Computed values

Q: What does hybrid DFT (HSE06) give for orthorhombic YScN2 (space group Pmm2)?
A: The calculated widest gap near the Fermi level is 1.023 eV and the calculated gap between filled and empty levels is 1.023 eV.

Q: What does MS-B86bl give for Au replacing Cu in a sheet of Cu2SnCl6 (1 out of 8)?
A: The calculated widest gap near the Fermi level is 1.666 eV and the calculated gap between filled and empty levels is 0.942 eV.

Task: estimate the MN15-L result for RuAl2 (space group Fddd).
Answer: calculated widest gap near the Fermi level 0.242 eV and calculated gap between filled and empty levels 0.242 eV
In experiments on it, the band gap is 0.3 eV (polycrystal, 95% dense, Arrhenius fit of resistivity above 500 K).

Q: What does DD-r2SCANH give for a neutral Cl vacancy in tetragonal Rb2CaCl2I2 (space group I4/mmm) (supercell of 35 atoms)?
A: The calculated widest gap near the Fermi level is 3.496 eV, the calculated gap between filled and empty levels is 2.626 eV, the net spin moment of the cell is 1 μB and the largest spin moment on one atom is 0.037 μB.

Task: estimate the LC-ωPBE result for Sn replacing Bi in orthorhombic Cs2LiBi (space group Cmcm) (1 out of 8) (remark: doubtful: the step to a band edge, which was taken from another method's bands, may not hold here).
Answer: calculated widest gap near the Fermi level 4.745 eV and calculated gap between filled and empty levels 4.745 eV

Q: What does hybrid DFT (HSE06) give for P replacing S in trigonal ordered Mg0.25Cd0.75S0.25Te0.75 (space group P3m1) (1 out of 4)?
A: The calculated widest gap near the Fermi level is 1.702 eV and the calculated gap between filled and empty levels is 0.000 eV.

Q: What does hybrid DFT (HSE06) give for monoclinic YMg7C8N16 (space group P2/m) (widely separated impurity pair)?
A: The calculated widest gap near the Fermi level is 4.501 eV and the calculated gap between filled and empty levels is 0.000 eV.

Q: What does DD-r2SCANH give for rhombohedral MgBiO3 (space group R3)?
A: The calculated widest gap near the Fermi level is 2.533 eV and the calculated gap between filled and empty levels is 2.533 eV.

Task: estimate the hybrid DFT (HSE06) result for a neutral H interstitial in MgZn6O7 (space group R3m) (42-atom cell) (remark: doubtful: the k-mesh, or the interpolation on it, may be too coarse).
Answer: calculated widest gap near the Fermi level 1.437 eV

Task: estimate the LC-ωPBE result for a neutral Ba vacancy in trigonal Ba2Bi2Se5 (space group P-3m1) (supercell of 36 atoms) (remark: doubtful).
Answer: calculated widest gap near the Fermi level 2.955 eV

Q: What does DFT (PBEsol) give for monoclinic LaAlTe2 (space group Pm)?
A: The calculated widest gap near the Fermi level is 0.308 eV and the calculated gap between filled and empty levels is 0.308 eV.

Q: What does WC give for W substituting for Zn (site 1 of 2) in 4H-ZnS (space group P63mc) (1 in 16)?
A: The calculated widest gap near the Fermi level is 1.774 eV and the calculated gap between filled and empty levels is 0.000 eV.
Measurements on undoped ZnS (4H, P63mc) find a band gap of 3.85 eV.

Task: estimate the r2SCAN+rVV10 result for Ga replacing Cd (site 1 of 2) in tetragonal ordered Mg0.25Cd0.75Te (space group I-42m) (1 out of 12) (remark: doubtful).
Answer: calculated widest gap near the Fermi level 1.123 eV

Q: What does SCAN+rVV10 give for orthorhombic ZrBr2Cl (space group Amm2)?
A: The calculated widest gap near the Fermi level is 1.489 eV and the calculated gap between filled and empty levels is 0.302 eV.

Task: estimate the DFT (PBEsol) result for a neutral Ca vacancy (site 2 of 2) in rhombohedral ordered CaSn0.75Ge0.25N2 (space group R-3m) (supercell of 32 atoms).
Answer: calculated widest gap near the Fermi level 1.353 eV and calculated gap between filled and empty levels 0.000 eV

Q: What does HSEsol give for Co substituting for Rh in ScRhTe (space group F-43m) (1 in 8)?
A: The calculated widest gap near the Fermi level is 1.067 eV and the calculated gap between filled and empty levels is 1.067 eV.

Task: estimate the DD-RSH-CAM result for Ag substituting for Cd (site 2 of 2) in CdZn2S3 (space group Cm) (1 in 6).
Answer: calculated widest gap near the Fermi level 2.215 eV and largest spin moment on one atom 0.188 μB

Task: estimate the hybrid DFT (HSE06) result for P replacing Sb in tetragonal ordered AlAs0.2Sb0.8 (space group I-4) (1 out of 16).
Answer: calculated widest gap near the Fermi level 1.758 eV and calculated gap between filled and empty levels 1.758 eV

Q: What does r2SCANh give for monoclinic ordered Ga0.6Al0.4P0.2As0.8 (space group Cm)?
A: The calculated widest gap near the Fermi level is 2.119 eV and the calculated gap between filled and empty levels is 2.119 eV.

Q: What does hybrid DFT (HSE06) give for a neutral K vacancy in K2Y4Cu4Se9 (space group C2/m) (38-atom cell)?
A: The calculated widest gap near the Fermi level is 1.674 eV and the calculated gap between filled and empty levels is 0.000 eV.

Task: estimate the HSE06+SOC result for orthorhombic BaCaZnS3 (space group Cmcm).
Answer: calculated widest gap near the Fermi level 3.140 eV and calculated gap between filled and empty levels 3.140 eV

Task: estimate the DFT (PBEsol) result for a neutral Li interstitial in trigonal ordered Cd0.125Zn0.875S0.75Se0.25 (space group P3m1) (supercell of 48 atoms).
Answer: calculated widest gap near the Fermi level 1.380 eV and calculated gap between filled and empty levels 0.000 eV

Q: What does ωB97X give for Sr2TeBr2 (space group R-3m)?
A: The calculated widest gap near the Fermi level is 7.511 eV and the calculated gap between filled and empty levels is 7.511 eV.

Task: estimate the hybrid DFT (HSE06) result for As substituting for S (site 1 of 3) in La3MnGaS7 (space group P63) (1 in 14) (remark: not the ground state).
Answer: calculated widest gap near the Fermi level 2.127 eV, calculated gap between filled and empty levels 0.201 eV, net spin moment of the cell 9 μB and largest spin moment on one atom 4.409 μB